Simulation summary

## Nb5 Ni1 in Cmmm, at a pressure of 5 GPa
r²SCAN results
lowest optical phonon at the zone centre (negative if imaginary): 100.3 cm⁻¹

## MoI6 in R-3, at 8 GPa
rVV10 results
volume: 29.6 Å³ per atom

## HfAuAl in P63/mmc
PBEsol results
density of states within about 0.2 eV of the Fermi level: 0.797 states/eV per atom
energy relative to the F-43m structure: -26.62 meV/atom

## Cl2 Fr2 I4 Mn1 in I4/mmm
PBEsol results
calculated band gap: 0.00 eV

## orthorhombic LaYO3 in Pnma
r²SCAN results
lowest optical phonon at the zone centre (negative if imaginary): 64.21 cm⁻¹
mean electronic relative permittivity: 4.247
long-wavelength refractive index (mean over directions): 2.061

## Rh3NiGa2 in P-3m1
PET-OMat-S (machine-learned potential) results
volume: 13.5 Å³ per atom

## BeO in P42/mnm, +1.5% biaxial strain in the (110) plane
r²SCAN0 results
calculated smallest direct gap: 10.15 eV
experiment: unstrained BeO (P63mc): band gap = 10.59 eV (ground-state structure, not zinc-blende)

## rock-salt SrO in Fm-3m, +1.2% shear deformation between [001] and [110]
sX-LDA results
calculated smallest direct gap: 4.479 eV
energy relative to the unstrained cell: 0.789 meV/atom
shear stress: 0.714 GPa
experiment: unstrained SrO (NaCl type, Fm-3m): smallest direct gap = 5.79 eV (single crystal, 2 K, direct gap at X point)

## Si1 Y1 Zn1 in I4_1md
SevenNet-l3i5 (machine-learned potential) results
lowest optical phonon at the zone centre (negative if imaginary): 72.23 cm⁻¹

## rock-salt SnSe in Fm-3m
LDA results
volume: 25.6 Å³ per atom
experiment: volume = 27.27 Å³/atom (diffraction)

## ordered WGe0.5Si1.5 in C2
r²SCAN results
energy of formation: -0.04 eV per atom

## Cl2 H1 K3 in P-3m1, uniaxial [11-20] strain of +1.5%
r²SCAN results
volume: 28.8 Å³ per atom

## Al2 Lu1 O6 Y1 in R-3, at the lattice parameters of YScAl2O6
PBEsol results
remark: without LO-TO splitting
top optical phonon: 726 cm⁻¹

## Al2 B3 N1 P4 in R3m
HSE06 results
remark: without LO-TO splitting
top optical phonon: 998 cm⁻¹

## In2 La4 O1 in I4/mmm
HSE06 results
volume: 30.2 Å³ per atom

## Hf2 In3 Zr1 in Cmmm
PET-OMat-S (machine-learned potential) results
lowest optical phonon at the zone centre (negative if imaginary): 100.0 cm⁻¹